Calculated properties

tetragonal La3O3TeI (#129) | r2SCAN+rVV10 | shear modulus: 30 GPa | Young's modulus E: 75 GPa
rhombohedral KLuPtHfO6 (#146) | r2SCAN+rVV10 | magnetic moment: 0.00 μB/atom
orthorhombic manganese phosphide | r2SCAN | frozen-geometry energy gain of ferromagnetic over antiparallel order: -44.1 meV per magnetic atom | change in E_AFM − EFM per 1% volume expansion: -6.20 meV per magnetic atom | (V_↑↑ − V_↑↓)/V_↑↓: -3.30 % | ratio of magnetic moment magnitudes, parallel to antiparallel spin order: 0.84
triclinic strontium calcium iron oxide Sr3Ca2Fe3O12 (#1) | r2SCAN+U | formation energy per atom: -2.27 eV/atom
cubic samarium rhodium indium boride SmRh6InB2 (#225) | r2SCAN (remark: 4f moments left out; the magnetic order is undecided) | magnetic moment: 0.10 μB/atom
tetragonal tungsten trioxide (#130) | r2SCAN+rVV10 | mean atomic volume: 13.3 Å^3/atom; vs expt.: volume = 13.74 Å³/atom (diffraction)
GdOs2 (P63/mmc) | PBE | magnetic moment: 2.27 μB/atom; vs expt.: saturation moment per atom = 2.24 μB
cubic NiCSe (#198), spin-paired calculation | PBE | shear modulus: 96 GPa | Young's modulus E: 237 GPa
monoclinic Sc5N3S3 (#8) | r2SCAN | mean atomic volume: 15.6 Å^3/atom
monoclinic VOF3 (vanadium oxytrifluoride) (#14) | r2SCAN+rVV10 | theoretical minimum direct band gap: 3.82 eV
rhombohedral barium magnesium thorium nitride BaMg3ThN4 (#166) | r2SCAN | magnetic moment: 0.00 μB/atom
orthorhombic iron fluoride Fe2F7 (#74) | r2SCAN+U | degree of spin polarisation of a current flowing in the best direction: 0.0 % | largest altermagnetic band splitting: 0.00 eV | avg. altermagnetic splitting ΔE_avg: 0.000 eV | E(lowest non-altermagnetic order) − E(lowest altermagnetic order): -1.8 meV per magnetic atom